Simulation summary

| Compound | Symmetry | Case | Theory | Remark | Result | observed |
|---|---|---|---|---|---|---|
| Zr5Zn2C3 | R-3m | - | vdW-DF3-opt1 | - | D(E) averaged from about 0.2 eV below to about 0.2 eV above EF 0.630 states/eV per atom | - |
| ordered Hf0.5Zr0.5Se2 | P2/m, no. 10 | - | rev-vdW-DF2 | - | average volume per atom 25 Å³/atom | - |
| BaMnAs2O8 | C2/m, no. 12 | - | MACE-MPA-0 (machine-learned potential) | - | arithmetic mean of the Voigt and Reuss shear moduli 33.59 GPa; E_Hill 83.92 GPa; ν_VRH 0.249; longitudinal wave velocity of the polycrystalline aggregate 4.830 km/s; aggregate shear-wave velocity VS 2.792 km/s; elastic-constant Debye temperature TD 373.4 K | - |
| USn | I4_1/amd, no. 141 | - | PBEsol | - | total magnetic moment per atom 1.2 μB/atom | - |
| Be2Cd3SSe4 | I-4m2 | -3% biaxial strain in the (001) plane | PBEsol | - | energy difference ΔE with respect to the unstrained lattice 9.739 meV per atom; mean in-plane stress (negative in compression) -2.285 GPa | - |
| MnVSe3 | P2_1/m, no. 11 | +1.5% biaxial strain in the (001) plane | rVV10 | - | average volume per atom 21 Å³/atom | - |
| GaSnBi | I4mm | -1% biaxial strain in the (100) plane | PET-OMAD-S (machine-learned potential) | - | average volume per atom 25 Å³/atom | - |
| Ni2CuAl4 | I4/mmm, no. 139 | - | r2SCAN | - | average volume per atom 13 Å³/atom | - |
| PdCoFe4 | P4/mmm, no. 123 | - | EAM (force field) | doubtful: it relaxed to a cell whose proportions differ from the given one's by over 8% | frequency of the lowest Γ-point optical mode (negative values denote imaginary frequencies) 122.2 cm-1 | - |
| C6Cl6 | P2_1/c, no. 14 | - | LDA | doubtful | average electron effective mass 0.74 m₀ | - |
| C6H5FN2 | P-1, no. 2 | - | HSE06+D3 | - | calculated band gap Eg 4.7 eV | - |
| Au2Si | Fm-3m, no. 225 | - | PET-OMat-S (machine-learned potential) | - | bulk modulus B 103 GPa | - |
| Fe3Pd3Ni2 | Pmmm, no. 47 | - | SevenNet-0 (machine-learned potential) | without LO-TO splitting | highest-frequency Γ mode without LO–TO splitting 231 cm-1 | - |
| Ag2P2S7 | C2/m, no. 12 | - | r2SCAN | - | D(E) averaged from about 0.4 eV below to about 0.4 eV above EF 0.509 states/eV per atom | - |
| SrRh2O6 | P-31m, no. 162 | - | HSE06 | - | calculated band gap Eg 0.0 eV | - |
| Mg2Pt3Si | R-3m, no. 166 | - | PET-OMat-S (machine-learned potential) | - | average volume per atom 16 Å³/atom | - |
| Zn2LaBiO6 | R-3 | +3.6% shear strain between [11-20] and [1-100] | r2SCAN | doubtful | hole conductivity effective mass (directional harmonic mean) 1.558 m₀ | - |
| Pb2GeO4 | Pnma, no. 62 | on the lattice of Pb2SiO4 | r2SCAN | - | calculated band gap Eg 3.3 eV | - |
| L10 FePd | - | spins parallel | SCAN+rVV10 | - | total magnetic moment per atom 1.7 μB/atom | Fe0.5Pd0.5 (alloy, Fm-3m): saturation moment per atom = 1.586 μB |
| BiSeO | I4/mmm, no. 139 | - | PBEsol | - | elastic constant C33 114.5 GPa; elastic constant C44 5.30 GPa; ν_VRH 0.382 | - |
| C8H10N2O6 | P1, no. 1 | +1.2% uniaxial strain along [100] | SOGGA | - | calculated band gap Eg 2.6 eV | - |
| Hg7S2Te5 | R3m, no. 160 | at 2 GPa | r2SCAN | - | length of lattice vector a 4.463 Å; c-axis lattice parameter 76.58 Å; volumetric mass density 7.942 g/cc; mean distance to the closest neighbouring atom 2.692 Å; distance from sulfur to the closest atom in its first coordination shell 2.534 Å; distance from S to its farthest first-shell neighbor 2.654 Å | - |
| Ba2Ru2O7 | Fd-3m, no. 227 | on the lattice of Ca2Ru2O7 | PBEsol | - | D(E) averaged from about 0.4 eV below to about 0.4 eV above EF 0.644 states/eV per atom | - |
| C3BrN | P21/m | at 4 GPa | rev-vdW-DF2 | - | average volume per atom 15 Å³/atom | - |